{"compound": "MgHgZn2S4", "space_group": "P3m1", "method": "r2SCAN", "lowest optical-branch frequency at the BZ center (negative for an imaginary mode) [cm^-1]": 31.07}
{"compound": "Sr2ZrAlO6", "space_group": "Fm-3m", "method": "r2SCAN", "λep": 0.151, "mean free path of electrons at 300 K [nm]": 6.757}
{"compound": "RhPdCuAl", "space_group": "F-43m", "method": "SOGGA", "lowest optical-branch frequency at the BZ center (negative for an imaginary mode) [cm^-1]": 182.5}
{"compound": "CrCo2Al", "space_group": "I4/mmm", "method": "LDA", "theoretical energy band gap [eV]": 0.00, "measured": "CrCo2Al (L2_1, Fm-3m): band gap 0 eV (metallic, no gap)"}
{"compound": "InGaSSe", "space_group": "Cm", "system": "-1.5% biaxial strain in the (001) plane", "method": "HSE06+D3(BJ)", "theoretical minimum direct energy gap [eV]": 2.510}
{"compound": "Ta4BN", "space_group": "I-4m2", "method": "r2SCAN", "mean density of states in a window of roughly ±0.2 eV centred on EF [states/eV per atom]": 0.626, "ħω_p (directional average) [eV]": 3.361, "in-plane Drude plasma frequency [eV]": 3.714, "ωp ∥ c [eV]": 2.511, "mean ρ0 × λ over crystal directions [10⁻¹⁶ Ω m²]": 14.58, "ab-plane ρ × λ [10⁻¹⁶ Ω m²]": 11.61}
{"compound": "Sr3PbO4", "space_group": "Amm2", "method": "SevenNet-0 (machine-learned potential)", "remark": "without LO-TO splitting", "highest Γ-point phonon frequency [cm^-1]": 281}
{"compound": "TeBr3", "space_group": "Cm", "system": "at 1.5 gigapascals", "method": "optB88-vdW", "lowest optical-branch frequency at the BZ center (negative for an imaginary mode) [cm^-1]": 39.12}
{"compound": "ZnIn2ZrN4", "space_group": "I-4", "system": "on the lattice of ZnSc2ZrN4", "method": "HSE06", "mean NN distance [Å]": 2.071, "mean In-site bond distance (CN = 4) [Å]": 2.133}
{"compound": "B19 TiPd", "space_group": "Pmma", "method": "PBEsol", "volume [Å^3/atom]": 15.1, "measured": "TiPd (Pm-3m): volume 16.08 Å³/atom (diffraction)"}
{"compound": "TaTiSi4", "space_group": "Amm2", "system": "on the lattice of ZrTiSi4", "method": "HSE06", "mean density of states in a window of roughly ±0.2 eV centred on EF [states/eV per atom]": 0.404}
{"compound": "Ba3SrAg4Se6", "space_group": "Cm", "system": "biaxially strained by -1% in the (100) plane", "method": "PET-OMat-S (machine-learned potential)", "remark": "without LO-TO splitting", "highest Γ-point phonon frequency [cm^-1]": 167}
{"compound": "Pb2F2ClBr", "space_group": "P4mm", "method": "HLE16", "relative permittivity εr (electronic contribution, averaged over directions)": 3.708, "isotropically averaged refractive index n(λ → ∞)": 1.926}
{"compound": "Ni3Bi", "space_group": "Fmmm", "method": "vdW-DF3-opt2", "mean density of states in a window of roughly ±0.4 eV centred on EF [states/eV per atom]": 1.036}
{"compound": "Cu3Au-type VPt3", "system": "uniaxially strained by -1.5% along [001]", "method": "r2SCAN+rVV10", "magnetic moment [μ_B/atom]": 0.33, "measured": "unstrained VPt3 (Cu3Au type, Pm-3m): saturation moment per atom 0.0253 μB (atomically ordered)"}
{"compound": "In2Ga3P5", "space_group": "R3m", "method": "r2SCAN50", "theoretical energy band gap [eV]": 4.03, "measured": "Ga0.6In0.4P (alloy, F-43m): band gap 1.85 eV (approximate; 30-35 nm film made by In ion implantation of GaP(111) and annealing)"}
{"compound": "La4ZrPb3O4", "space_group": "I4mm", "method": "GAM", "E_f [eV per atom]": -1.69}
{"compound": "ScZnAlO4", "space_group": "R3m", "system": "uniaxially strained by -2.4% along [0001]", "method": "PET-OMat-S (machine-learned potential)", "volume [Å^3/atom]": 11.0}
{"compound": "Fe7Pd", "space_group": "Im-3m", "method": "HSE06", "mean density of states in a window of roughly ±0.2 eV centred on EF [states/eV per atom]": 0.506, "DOS spin polarization near EF [%]": -58.51, "highest spin moment of any atom [μB]": 3.163}
{"compound": "monoclinic In2Ge2O7", "system": "+1.5% biaxial strain in (001), no Poisson relaxation", "method": "PET-OMAD-S (machine-learned potential)", "E(ε) − E(0) [meV/atom]": 5.472, "average in-plane stress (tensile positive) [GPa]": 4.332}
{"compound": "KLiTe", "space_group": "P-6m2", "method": "HSE06", "theoretical minimum direct energy gap [eV]": 2.973}
{"compound": "TiSiC2", "space_group": "Cm", "method": "PBEsol", "remark": "doubtful", "εs": 19.5}
{"compound": "HfSnO4", "space_group": "C2/c", "system": "biaxially strained by +1.5% in the (100) plane", "method": "PBEsol", "εs": 23.1}
{"compound": "Ba4SbI2Cl3", "space_group": "Cm", "method": "r2SCAN", "volume [Å^3/atom]": 44.2}